{"compound": "Ca3PCl3", "space_group": "Pm-3m", "method": "r²SCAN+rVV10", "rigidity modulus [GPa]": 31, "modulus of elasticity [GPa]": 76}
{"compound": "NdNiGe2", "space_group": "Cmcm", "method": "r²SCAN", "rigidity modulus [GPa]": 55, "modulus of elasticity [GPa]": 140}
{"compound": "tellurium disulfide", "space_group": "R-3m", "method": "r²SCAN+rVV10", "rigidity modulus [GPa]": 17, "modulus of elasticity [GPa]": 44}
{"compound": "Fe3B2", "space_group": "P4/mbm", "method": "r²SCAN", "rigidity modulus [GPa]": 159, "modulus of elasticity [GPa]": 389}
{"compound": "Ba3Ga2O5F2", "space_group": "I4/mmm", "method": "r²SCAN", "rigidity modulus [GPa]": 49, "modulus of elasticity [GPa]": 126}
{"compound": "SnNi5As", "space_group": "P4/mmm", "method": "r²SCAN", "rigidity modulus [GPa]": 55, "modulus of elasticity [GPa]": 150}
{"compound": "L12 trititanium aluminide", "space_group": "Pm-3m", "method": "r²SCAN", "rigidity modulus [GPa]": 68, "modulus of elasticity [GPa]": 169, "measured": "Ti3Al (P63/mmc): shear modulus = 59 GPa, Young's modulus = 145 GPa (polycrystal, 298 K, stoichiometric binary)"}
{"compound": "Zr2Se3S3", "space_group": "Pm", "method": "r²SCAN+rVV10", "rigidity modulus [GPa]": 21, "modulus of elasticity [GPa]": 53}
{"compound": "potassium alanate", "space_group": "P4/mmm", "method": "r²SCAN", "rigidity modulus [GPa]": 22, "modulus of elasticity [GPa]": 54}
{"compound": "Ga2Co3Fe3", "space_group": "Pmmm", "method": "r²SCAN", "rigidity modulus [GPa]": 84, "modulus of elasticity [GPa]": 218}
{"compound": "Sr3As4", "space_group": "Fdd2", "method": "r²SCAN", "rigidity modulus [GPa]": 25, "modulus of elasticity [GPa]": 62}
{"compound": "CaAs2P", "space_group": "P-1", "method": "r²SCAN+rVV10", "rigidity modulus [GPa]": 29, "modulus of elasticity [GPa]": 73}
{"compound": "MgCaSrP2", "space_group": "Cmc21", "method": "r²SCAN", "rigidity modulus [GPa]": 33, "modulus of elasticity [GPa]": 82}
{"compound": "Cr4ZnCuSe8", "space_group": "F-43m", "method": "r²SCAN", "rigidity modulus [GPa]": 29, "modulus of elasticity [GPa]": 78}
{"compound": "CuPt7", "space_group": "Fm-3m", "method": "r²SCAN", "rigidity modulus [GPa]": 76, "modulus of elasticity [GPa]": 209}
{"compound": "Sc2Ni3Ga5", "space_group": "Cmc21", "method": "r²SCAN", "rigidity modulus [GPa]": 47, "modulus of elasticity [GPa]": 125}